| Formula | Symmetry | Case | Functional | Remark | Result | measured |
|---|---|---|---|---|---|---|
| trigonal Pt₃GeBi₅ | No. 157 | - | optB86b-vdW | - | sliding barrier ΔE_slide 10.36 meV/Å²; sliding barrier ΔE_slide (larger value if there are two inequivalent gaps) 10.36 meV/Å² | - |
| rhombohedral Li₄TaNb₃O₁₂ | No. 146 | Sn(Ta) | the study of a defect (r²SCAN, against HSE06's band edges, with one trapped carrier's self-interaction removed) | - | defect formation energy at mid-gap under the most favorable growth conditions 0.64 eV | - |
| orthorhombic Ti₄Mo₂Si₅(010) slab | No. 72 | - | r²SCAN | - | surface energy σ 2.03 J/m2 | - |
| orthorhombic SrGaAs(001) slab | No. 62 | - | r²SCAN | - | r2SCAN molecular adsorption energy of H₂ -0.09 eV | - |
| monoclinic Hf₂Se₃S₃(001) slab | No. 6 | - | r²SCAN+D4 | - | surface energy σ 0.12 J/m2 | - |
| monoclinic Zn₂Ta₂O₇ | No. 5 | NSP calculation | r²SCANh | - | volume per atom 12.7 Å^3/atom | - |
| hexagonal LaTa₇O₁₉ | No. 188 | - | r²SCAN | - | net magnetization 0.00 Bohr magnetons per atom | - |
| orthorhombic Nd₂Rh₄In₃(130) slab | No. 64 | - | r²SCAN | - | surface energy σ 1.32 J/m2 | - |
| tetragonal Hg₄BeSe₅(210) slab | No. 82 | - | band alignment in G0W0 (on r²SCAN's bands) | - | G0W0 ionization potential 6.23 eV; electron affinity from one-shot GW 5.70 eV | - |
| monoclinic GdMoO₄F | No. 14 | - | HSE | - | theoretical Eg^dir 5.44 eV; theoretical band gap with SOC 5.31 eV | - |
| orthorhombic TbO(NO₃) | No. 39 | - | r²SCAN | 4f moments left out | net magnetization 0.00 Bohr magnetons per atom | - |
| orthorhombic Sr₃Co₂O₇ | No. 68 | - | r²SCAN | the magnetic order is undecided | net magnetization 0.41 Bohr magnetons per atom | - |
| Ge2SbTe4 | C2/m | - | r²SCAN+rVV10 | - | E_form -0.01 eV/atom | - |
| HgIn6Te4 | P-1 | - | r²SCAN+rVV10 | - | volume per atom 30.4 Å^3/atom | - |
| monoclinic HfTi₃C₄(311̄) slab | No. 12 | - | r²SCAN | on (31−1), with the saddle 0.47 eV below the gas | dissociative adsorption barrier of gas-phase H₂O (r2SCAN) 0.00 eV | - |
| γ-Ca₂SiO₄ | - | - | DD-RSH-CAM | - | theoretical bandgap 8.17 eV | - |
| InV3O9 | C2/c | element: O | GGA-PBEsol | with PBEsol standing in | average ¹⁷O isotropic shielding -406 ppm | - |
| orthorhombic Sc₂CuGa₃(101) slab | No. 25 | - | r²SCAN | - | surface energy σ 1.37 J/m2 | - |
| monoclinic Zr₂NiAs(111) slab | No. 11 | NSP calculation | r²SCAN | - | surface energy σ 1.57 J/m2 | - |
| orthorhombic Ca₅LaPd₆ | No. 38 | NSP calculation | r²SCAN | - | volume per atom 23.7 Å^3/atom | - |
| 1T-ZrS₂(0001) slab | No. 164 | - | r²SCAN | - | ΔE_H* (r2SCAN) 0.88 eV | - |
| wurtzite InN | No. 186 | - | HSE | - | net magnetization 0.00 Bohr magnetons per atom | - |
| tetragonal LaC2 | I4/mmm | - | r²SCAN+rVV10 | - | bulk modulus B0 100 GPa | bulk modulus = 76.3 GPa (tetragonal CaC2-type, 300 K, synchrotron powder XRD in diamond anvil cell) |
| hexagonal Ti₂SiC | No. 194 | dilute Y solute | r²SCAN | - | enthalpy of dissolution per Y atom 0.10 eV; ΔH_sol(Y) at saturation 1.80 eV; change in supercell volume due to one Y atom 12.4 Å³ | - |
| PbZr15O32 | P1 | - | r²SCAN0 | - | theoretical bandgap 5.36 eV | - |
| NdGaTe2 | P21/m | - | r²SCAN | - | volume per atom 28.8 Å^3/atom | - |
| monoclinic W₂₃RuRh₄₈ | No. 6 | - | r²SCAN | - | volume per atom 14.2 Å^3/atom | - |
| triclinic Pd₄Te₃Cl₄ | No. 2 | - | HSE06+D3 | - | volume per atom 23.4 Å^3/atom | - |
| hexagonal ZrFe₆Sn₆(0001) slab | No. 191 | - | r²SCAN | on (0001), C nearest to Sn, O to Fe | dissociative adsorption barrier of gas-phase CO₂ (r2SCAN) 1.091 eV | - |
| orthorhombic Ba₂PdO₃ | No. 71 | - | G0W0@r²SCAN (with r²SCAN's spin-orbit coupling added) | - | theoretical Eg^dir (G0W0+SOC) 2.25 eV; theoretical energy of the minimum direct gap above Eg in G₀W₀ with SO coupling 0.48 eV | - |
| rhombohedral ZnAl₄As₄Se | No. 160 | - | G0W0@r²SCAN, before the exciton | - | theoretical G0W0 band gap without excitonic effects 2.45 eV | - |
| rhombohedral Bi₂Sn₃Se₆ | No. 166 | - | HSE | - | net magnetization 0.00 Bohr magnetons per atom | - |